DFT results

compound  symmetry  case  method  remark  result  lab value
MgCdTeSe  R3m  -  Meep, on r2SCAN with the gap of HSE06  -  WGP extinction ratio at λ = 193 nm 27.7 dB; wire grid polariser transmission at 193 nm 28 %  -
double perovskite Sr2YOsO6  -  -  r²SCAN  -  compression modulus 153 GPa  -
BeCdSn2P4  I-4  -  HSE  -  net magnetic moment μ 0.00 μB/atom  -
TiS2  P-3m1  -  DD-RSH-CAM  -  calculated band-gap energy 0.76 eV  band gap = 0.3 eV (give or take 0.1, an indirect gap, at an unstated temperature, by angle-resolved photoemission, on a nearly stoichiometric sample)
CuCd2GaTe4  I-42m  -  HSEsol  -  cell volume per atom 30.2 Å³ per atom  -
Lu3Sc  P6_3/mmc  -  r²SCAN  -  crystal density 8.39 g/cm3; ΔE vs. competing phases 9 meV/atom; cohesion energy 4.25 eV/atom; DOS(EF) 0.82 per eV per atom  -
gamma-Ni2SiO4  -  -  r2SCAN+U, with HSE06's ε∞  -  maximum phonon frequency ω_max at Γ (with NAC) 948 cm⁻¹; negative-permittivity bandwidth in the 770–1250 cm⁻¹ range 146.2 cm⁻¹  -
Tb2PdO4  P2_1/c  -  HSE  4f levels left out  calculated band-gap energy 1.83 eV  -
AlAsO3  R-3  -  r2SCAN+rVV10  -  formation energy per atom -2.34 eV/atom  -
Zn2Ge3O8  P4_332  -  r²SCAN  -  calculated smallest direct band-gap energy Eg,dir 3.37 eV  -
YNi2Ga2  P4/nmm  -  r2SCAN+rVV10  -  elastic shear modulus 36 GPa; E-modulus 98 GPa  -
CuGeAsTe  R3m  -  r2SCAN+rVV10  -  r2SCAN BTE mean free path Λ50 at 50% thermal conductivity accumulation at 300 K 64.7 nm; 4-phonon to total scattering rate ratio for heat-carrying modes (phonon BTE, r2SCAN, 300 K) 12.2 %  -
Ta3Pd2  I4/mmm  -  r2SCAN+rVV10  -  compression modulus 220 GPa  -
CuMg2InSe4  Pmn21  no spin  r2SCAN+rVV10  -  cell volume per atom 25.1 Å³ per atom  -
zinc blende BePo  F-43m  -  r²SCAN  -  crystal density 7.14 g/cm3; ΔE vs. competing phases -121 meV/atom; cohesion energy 3.12 eV/atom  density = 7.3 g/cm³ (sphalerite)
CaLaMgTaO6  P2_1  temperature: 300  r²SCAN  -  κL along the highest-κ direction at 300 K (r2SCAN, BTE) 4.02 W/m·K; κL (avg., isotopically pure, 300 K, r2SCAN-BTE) 3.65 W/m·K; 4-phonon to total scattering rate ratio for heat-carrying modes (phonon BTE, r2SCAN, 300 K) 4.8 %; r2SCAN BTE mean free path Λ50 at 50% thermal conductivity accumulation at 300 K 52.7 nm; r2SCAN-BTE κl ∥ a at 300 K 3.99 W/m·K; phonon thermal conductivity along b at 300 K from r²SCAN Boltzmann transport calculations 3.46 W/m·K  -
Sc6SbO12  R-3  -  Meep, on r2SCAN  -  wire-grid PER at 365 nm 0.1 dB; WGP transmission T (λ = 365 nm) 96 %  -
BaBe(PO4)F  Cc  -  r²SCAN  -  formation energy per atom -3.18 eV/atom  -
Ba3ZnO4  R-3c  -  HSE06, of the electrons alone, at long wavelengths  -  birefringence Δn 0.035; index of refraction 1.935  -
Ag2GeSeS2  Cc  -  r²SCAN  -  elastic shear modulus 13 GPa; E-modulus 35 GPa  -
berndtite (SnS2)  P-3m1  -  HSE06+D3  -  calculated smallest direct band-gap energy Eg,dir 2.84 eV; calculated band-gap energy (incl. SOC) 2.19 eV; crystal density 4.65 g/cm3; ΔE vs. competing phases -81 meV/atom  smallest direct gap = 2.88 eV (CdI2 type (C6), direct transition, optical absorption), band gap = 2.1 eV (berndtite), density = 4.5 g/cm³ (288 to 298 K)
ZnIn2SnP4  I-42m  -  perturbation theory (r2SCAN)  -  ε∞ used in AMSET 10.0  -
ErZrMn4Si4  P4/mmm  -  r²SCAN  4f moments left out  net magnetic moment μ 0.00 μB/atom  -
DyPt8P2  C2/m  -  r2SCAN, harmonic  -  ω_max (r2SCAN) 473 cm⁻¹; lowest r2SCAN phonon frequency at zone-boundary points q = G/2 (negative if imaginary) 36 cm⁻¹; ratio of upper to lower edge energy of the lowest-energy phonon gap with the r2SCAN meta-GGA (taken as 1 if gapless) 1.59; single-axis r.m.s. atomic displacement √⟨u²⟩ of Pt at T = 0 K (r2SCAN meta-GGA) 0.03138 Å; r²SCAN average force constant of platinum 168 N/m; single-axis r.m.s. atomic displacement √⟨u²⟩ of Pt at T = 298 K (r2SCAN meta-GGA) 0.078 Å  -